Measurements on unstrained F2Ni (P42/mnm) find a volume of 11.12 Å³/atom (diffraction). Calculations on rutile F2Ni in P42/mnm, no. 136 ((001)-plane biaxial strain: +3%) with CHGNet 0.3.0 (machine-learned potential) yield an average volume per atom of 11.9 Å^3/atom.